PET-MAD (a learned potential that was trained on r2SCAN), at its own relaxed structure and not DFT's predicts that alpha-thorium dicarbide (space group C2/c, no. 15) has an atomic volume of 15.2 Å^3/atom. Experimentally, it has a volume of 14.69 Å³/atom (diffraction). MS2 gives CaC2 (space group I4/mmm) an atomic volume of 15.9 Å^3/atom. Experiment gives CaC2 (P-1) a volume of 16.32 Å³/atom (diffraction). PBE+D3 gives ZrTe3O8 (space group Ia-3) an atomic volume of 14.9 Å^3/atom. Experiment gives ZrTe3O8 (Ia-3) a volume of 15.06 Å³/atom (293 K, diffraction). DFT (LDA) gives zinc-blende GaSb (space group F-43m) an atomic volume of 27.7 Å^3/atom. PBE0 gives CsBi<sub>3</sub>Se<sub>5</sub> (space group Pnma, no. 62) an atomic volume of 33.4 Å^3/atom. In experiments on CsBi3Se5 (Pnma), the volume is 32.86 Å³/atom (293 K, diffraction). HSEsol predicts that Ce<sub>15</sub>B<sub>8</sub>N<sub>25</sub> (space group R-3c, no. 167) has an atomic volume of 12.4 Å^3/atom. When it is measured, the volume is 13.38 Å³/atom (diffraction). revPBE+D3 predicts that cubic Laves phase GdPt<sub>2</sub> has an atomic volume of 18.2 Å^3/atom. As measured, it has a volume of 18.54 Å³/atom (diffraction). r2SCAN+U gives Eu3Fe5O12 (space group Ia-3d) an atomic volume of 12.3 Å^3/atom. Measurements on Eu3Fe5O12 (Ia-3d) find a volume of 12.20 Å³/atom (diffraction). PBE+U gives scheelite calcium wolframate an atomic volume of 13.5 Å^3/atom. In experiments on it, the volume is 13.02 Å³/atom (298 K, diffraction). PBE+D3 gives BaTm<sub>2</sub>ZnO<sub>5</sub> (space group Pnma, no. 62) an atomic volume of 13.4 Å^3/atom. In the lab, it shows a volume of 13.57 Å³/atom (diffraction). PBE0 predicts that inverse Heusler Fe<sub>2</sub>CoSi has an atomic volume of 11.7 Å^3/atom. r2SCAN+rVV10 gives diphosphorus pentaselenide (P<sub>2</sub>Se<sub>5</sub>) (space group P2<sub>1</sub>/c, no. 14) an atomic volume of 26.8 Å^3/atom. In the lab, it shows a volume of 26.97 Å³/atom (295 K, diffraction). HSEsol predicts that GdAgGe (space group P-62m, no. 189) has an atomic volume of 20.5 Å^3/atom. Experimentally, GdAgGe (P-62m) has a volume of 20.92 Å³/atom (diffraction). RPBE gives delafossite CuGaO2 (space group R-3m) an atomic volume of 11.7 Å^3/atom. Experiment gives it a volume of 11.32 Å³/atom (diffraction). AM05 gives LuNiSi<sub>3</sub> (space group Cmmm, no. 65) an atomic volume of 15.3 Å^3/atom. r2SCAN+D4 gives hexagonal Mn<sub>5</sub>Si<sub>3</sub> (space group P6<sub>3</sub>/mcm, no. 193) an atomic volume of 12.5 Å^3/atom. Measurements on it find a volume of 12.44 Å³/atom (diffraction). B3LYP predicts that monoclinic cerous phosphate has an atomic volume of 13.0 Å^3/atom. In the lab, it shows a volume of 12.50 Å³/atom (diffraction). revTPSS predicts that rhombohedral cesium triiodogermanate has an atomic volume of 43.8 Å^3/atom. When it is measured, the volume is 42.79 Å³/atom (293 K, diffraction). revPBE+D3 gives cubic Hf3N4 (space group I-43d) an atomic volume of 10.6 Å^3/atom. When it is measured, the volume is 10.75 Å³/atom (diffraction). DFT (r2SCAN) gives potassium tetrasilicate wadeite an atomic volume of 12.0 Å^3/atom. In experiments on it, the volume is 12.00 Å³/atom (diffraction). r2SCAN+D4 gives defect chalcopyrite cadmium gallium sulfide (space group I-4, no. 82) an atomic volume of 22.4 Å^3/atom. Experimentally, CdGa2S4 (I-4) has a volume of 22.37 Å³/atom (diffraction). BLYP predicts that scheelite-type BaMoO4 (space group I41/a) has an atomic volume of 17.9 Å^3/atom. Experimentally, it has a volume of 16.67 Å³/atom (298 K, diffraction). DFT (LDA) gives cubic GeTe (space group Fm-3m) an atomic volume of 25.2 Å^3/atom. Experimentally, it has a volume of 26.81 Å³/atom (diffraction). HSE06+D3 predicts that crocoite (lead(II) chromate) (remark: D3 may have made this false) has an atomic volume of 14.4 Å^3/atom. When it is measured, the volume is 14.62 Å³/atom (diffraction).